{"formula": "monoclinic C4 Ca1 N4 S4 Sr1", "sg": "No. 5", "xc": "rev-vdW-DF2", "calculated electronic band gap [eV]": 3.6}
{"formula": "trigonal C4 Nb2 Si1 Ti1", "sg": "No. 156", "case": "+0.8% strain applied along the [11-20] axis", "xc": "HSE06", "calculated electronic band gap [eV]": 0.0}
{"formula": "4H-ZnS", "sg": "No. 186", "case": "pressure: 2.5 GPa", "xc": "evGW@r2SCAN", "calculated electronic band gap [eV]": 4.2, "observed": "ZnS (4H, P63mc) at ambient pressure: band gap = 3.85 eV"}
{"formula": "hexagonal As1 N2 Sb1 Zr4", "sg": "No. 187", "xc": "HSE06", "calculated electronic band gap [eV]": 0.0}
{"formula": "orthorhombic Cd1 H5 K1 Na2", "sg": "No. 71", "xc": "r2SCAN", "calculated electronic band gap [eV]": 1.4}
{"formula": "tetragonal Ag1 Cu1 In2 S4", "sg": "No. 82", "xc": "r2SCAN+rVV10+SOC", "calculated electronic band gap [eV]": 0.4}
{"formula": "monoclinic B1 Bi3 In2", "sg": "No. 8", "xc": "HSE12s+SOC", "calculated electronic band gap [eV]": 0.0}
{"formula": "orthorhombic Ir1 Ni1 W2", "sg": "No. 25", "case": "+1.5% strain applied along the [100] axis", "xc": "HSE06", "calculated electronic band gap [eV]": 0.0}
{"formula": "monoclinic Ag2 Cu3 Pt1", "sg": "No. 10", "xc": "HSE06", "calculated electronic band gap [eV]": 0.0}
{"formula": "SrZnOTe", "sg": "P63mc", "case": "+0.75% biaxial strain in the (10-10) plane", "xc": "LDA", "calculated electronic band gap [eV]": 1.6}
{"formula": "tetragonal As5 Ga6 Sb1", "sg": "No. 115", "case": "with the lattice vectors of Al6As5Sb", "xc": "B3PW91", "calculated electronic band gap [eV]": 1.2}
{"formula": "orthorhombic Al3 B1 P4", "sg": "No. 38", "xc": "PBEsol", "calculated electronic band gap [eV]": 0.8}
{"formula": "2H-GaP", "case": "pressure: 0.5 GPa", "xc": "HSE06", "calculated electronic band gap [eV]": 2.2, "observed": "GaP (P63mc): band gap = 2.19 eV (nanostructure, film, 10 K, photoluminescence excitation)"}
{"formula": "MnRu2Bi", "sg": "Immm", "xc": "HSE12s", "calculated electronic band gap [eV]": 0.0}
{"formula": "trigonal C2 S2 Sc3 Y1", "sg": "No. 156", "xc": "SCAN+rVV10", "calculated electronic band gap [eV]": 0.0}
{"formula": "tetragonal Nb1 O4 Sr2", "sg": "No. 139", "case": "pressure: 10 GPa", "xc": "HSE06", "calculated electronic band gap [eV]": 0.0}